DFT results

With DFT-LDA, we obtain for NiPt5 (Cmmm) a total magnetic moment per atom of 0.19 μ_B/atom. Calculations on CsCl-type RuSi with r²SCAN yield a calculated energy band gap of 0.00 eV. In experiments on RuSi (P213), the band gap is 0.31 eV (activated resistivity). Calculations on Co2GaZr Heusler alloy with GGA-PBEsol yield an elastic Debye temperature θD of 418.8 K. With GGA-PBEsol, we obtain for IrTa (Pnma) (remark: without LO-TO splitting) a highest optical phonon frequency at Γ of 194 cm⁻¹.